First-principles data

We ran DFT-HSE06 on trigonal Lu₃YO₆ [P3m1] and found that its theoretical band-gap energy is 5.7 eV.
We ran M06 on trigonal MgCd₂Te₃ [P3m1] and found that its theoretical band-gap energy is 2.3 eV.
We ran DFT-PBEsol on rhombohedral BaCuAs₂ [R3̄m] (on the lattice of BaRhAs2) and found that its theoretical band-gap energy is 0.0 eV.
We ran HSEsol on PbCd2SeTe2 [Cm] and found that its theoretical band-gap energy is 1.8 eV.
We ran vdW-DF2 on NiAu2CuSn2 [Immm] (+0.75% uniaxial strain along [001]) and found that its theoretical band-gap energy is 0.0 eV.
When orthorhombic Cu₂CdGeS₂Te₂ [Fmm2] is calculated with DFT-HSE06, the theoretical band-gap energy is 0.8 eV.
We ran DFT-HSE06 on HfPtSi [F-43m] (at 2.5 GPa) and found that its theoretical band-gap energy is 1.9 eV.
When monoclinic HfSe₃ [P2₁/m] (-1.5% uniaxial strain along [010]) is calculated with HISS, the theoretical band-gap energy is 1.1 eV. In experiments on unstrained HfSe3 (ZrSe3 type, P21/m), the optical gap is 1.02 eV (diffuse reflectance spectroscopy).
We ran DFT-HSE06 on orthorhombic Pt₄AgTiCu₄ [Pmmm] (-1.5% biaxial strain in the (100) plane) and found that its theoretical band-gap energy is 0.0 eV.
When orthorhombic AgBiSeF₂ [Cmcm] is calculated with GW (G0W0 from r²SCAN), the theoretical band-gap energy is 3.2 eV.
When orthorhombic In₃AlAs₂Sb₂ [Pmm2] is calculated with r²SCAN0, the theoretical band-gap energy is 1.5 eV.
When orthorhombic SnTe [Pnma] (at 3 GPa) is calculated with HISS+SOC, the theoretical band-gap energy is 0.0 eV. Measurements on SnTe (phase not stated) at ambient pressure find a band gap of 0.3 eV (4.2 K, direct, band order inverted at L).
When tetragonal Ba₂HfO₄ [I4/mmm] is calculated with RS-DDH, the theoretical band-gap energy is 5.6 eV.
When TaTi3CN [Imm2] is calculated with HSEsol+SOC, the theoretical band-gap energy is 0.0 eV.
We ran DFT-HSE06 on MgCd3SeTe3 [Cm] and found that its theoretical band-gap energy is 1.6 eV.
When GeClBr [Pnma] (on the lattice of GeClI) is calculated with PBE0-1/3, the theoretical band-gap energy is 4.7 eV.
When tetragonal AgCuHgSiSe₄ [I4̄] is calculated with SCAN0, the theoretical band-gap energy is 1.7 eV.
We ran mTASK on trigonal MgTlO₆Cl [P312] and found that its theoretical band-gap energy is 0.4 eV.
We ran DFT (LDA) on hexagonal VIrMn [P6₃/mmc] and found that its theoretical band-gap energy is 0.0 eV.
When cubic Cu₃HgAl₈ [Pm3̄m] is calculated with DFT-PBEsol, the theoretical band-gap energy is 0.0 eV.
We ran DFT-HSE06 on tetragonal AlN [P4₂/mnm] and found that its theoretical band-gap energy is 5.2 eV. Experimentally, AlN (P63mc) has a band gap of 6.1 eV (direct).
When trigonal LaZrSbO₆ [P312] is calculated with DFT-HSE06, the theoretical band-gap energy is 5.1 eV.
When orthorhombic AsNO [I2₁2₁2₁] is calculated with DFT-r2SCAN, the theoretical band-gap energy is 2.8 eV.
We ran PBEsol+SOC on tetragonal Pt₂CuAl [I4/mmm] and found that its theoretical band-gap energy is 0.0 eV.
When rhombohedral Ga₃AlN₃P [R3m] is calculated with DFT-HSE06, the theoretical band-gap energy is 1.0 eV.
We ran DFT-HSE06 on monoclinic MgPb₃Sn₂S₆ [C2/m] (at 4 GPa) and found that its theoretical band-gap energy is 0.3 eV.
We ran HISS+SOC on cubic Lu₂Si₂O₇ [Fd3̄m] and found that its theoretical band-gap energy is 7.9 eV. When Lu2Si2O7 (C2/m) is measured, the optical gap is 7.15 eV (10 K, exciton peak in synchrotron VUV luminescence excitation).
We ran DFT (LDA) on tetragonal Co₂B [I4/mcm] (at 8 GPa) and found that its theoretical band-gap energy is 0.0 eV. Experimentally, Co2B (I4/mcm) at ambient pressure has a band gap of 0 eV (a metal, no gap).
When monoclinic TeSe₂ [C2] (-3% uniaxial strain along [010], other dimensions held) is calculated with r²SCAN+D3(BJ), the theoretical band-gap energy is 0.7 eV.
When LiNbO3-type MgTiO₃ (-1% uniaxial strain along [0001]) is calculated with DFT-HSE06, the theoretical band-gap energy is 5.0 eV. Experimentally, unstrained MgTiO3 (geikielite, R-3) has a band gap of 3.7 eV.
When orthorhombic AlGa₂NAs₂ [Imm2] (+2.25% uniaxial strain along [100]) is calculated with WC, the theoretical band-gap energy is 0.0 eV.
We ran PBEsol+D3(BJ) on rhombohedral AgNO₃ [R3c] and found that its theoretical band-gap energy is 1.4 eV.